Calculated properties

According to HSE06, monoclinic Bi2GaSbTe6 [Cm, monoclinic] (remark: doubtful: the cells may differ in a second way, such as a distortion that only some of them made, so their differences needn't come from the stated change) has a calculated Eg of 0.64 eV.
At the rSCAN level, tetragonal CrPt6Mn [P4/mmm, tetragonal] shows a net magnetization of 0.92 μB/atom.
According to PBEsol, monoclinic ScHf2NbC4 [P2/m, monoclinic] has an enthalpy of formation of -0.85 eV/atom.
According to HSE06, monoclinic PbSnO3 [C2/m, monoclinic] has a calculated Eg of 3.06 eV. In experiments on PbSnO3 (Fd-3m), the band gap is 2.8 eV (powder, UV-vis diffuse reflectance).
According to AM05, orthorhombic LaZn2GaAl [Imm2, orthorhombic] (remark: doubtful: it includes the strain energy of another functional's geometry) has an enthalpy of formation of -0.50 eV/atom.
At the PET-OMat-S (machine-learned potential) level, UPAs [P4/nmm] shows a wavenumber of the lowest-lying optical phonon at the Brillouin zone centre (negative if imaginary) of 72.21 cm-1.
At the PBEsol level, orthorhombic PbCd2HgSe4 [Aem2, orthorhombic] shows an electron band mass of 0.29 m_0.
According to BEEF-vdW, LiHf2N3 [P-3m1] has a mh* (harmonic average over directions) of 0.785 m_0, a G_VRH of 85.35 GPa, a Hill-averaged Young's modulus of 213.7 GPa, a single-crystal elastic constant C11 of 413.8 GPa and a single-crystal elastic constant C12 of 106.7 GPa.
At the PBEsol level, hexagonal Mn2Pb [P-62m, hexagonal] shows a volumetric mass density of 10.24 g/cm3, an average nearest-neighbor distance of 2.707 angstrom, an a-axis lattice constant of 7.455 angstrom, a lattice constant c of 3.203 angstrom and a mean bond length between the Pb site and its 9 nearest neighbours of 2.763 angstrom.
According to HSE06, rhombohedral In6WO12 [R-3, rhombohedral] (-0.75% biaxial strain in the (11-20) plane) has an a-axis lattice constant of 9.482 angstrom, a lattice constant c of 8.882 angstrom, a volumetric mass density of 7.611 g/cm3, an average nearest-neighbor distance of 2.015 angstrom, a minimum first-shell distance around In of 2.067 angstrom and a longest In–X distance (X = first-shell neighbor) of 2.304 angstrom. Experiment gives unstrained In6WO12 (rhombohedral, R-3) a = 9.48, c = 8.941 Å (powder, X-ray diffraction).
According to HSE06, monoclinic AgCdGaTe2Se [Cc, monoclinic] (+1.5% biaxial strain in the (100) plane) has an a-axis lattice constant of 7.662 angstrom, a cell length b of 13.29 angstrom, a lattice constant c of 7.815 angstrom, a volumetric mass density of 5.597 g/cm3, an average nearest-neighbor distance of 2.593 angstrom and a minimum first-shell distance around Cd of 2.704 angstrom.
According to PBEsol, MnGe [P6/mmm] (spins alternating (0001) planes) has a DOS near EF (about ±0.4 eV) of 0.896 states/eV per atom, a max. atomic spin moment ms of 1.807 μB and an energy relative to the FM-initialized state of 21.42 meV per Mn atom. When MnGe (B20, P213) is measured, the ordered moment is 1.81 μB (for Mn, neutron powder diffraction).
At the LDA level, monoclinic C9H3F2NO2S [C2/c, monoclinic] (remark: doubtful) shows a mh* (harmonic average over directions) of 4.180 m_0.
According to r2SCAN+D3(BJ), triclinic C4H9NO2Te [P-1, triclinic] has an enthalpy of formation of -0.37 eV/atom.
At the r²SCAN level, rhombohedral IrCo2CuAl4 [R-3m, rhombohedral] shows a DOS near EF (about ±0.2 eV) of 0.604 states/eV per atom.
According to r²SCAN, monoclinic Pb5HgS6 [C2/m, monoclinic] (+0.8% biaxial strain in the (001) plane) has a volume of 26.0 Å^3/atom.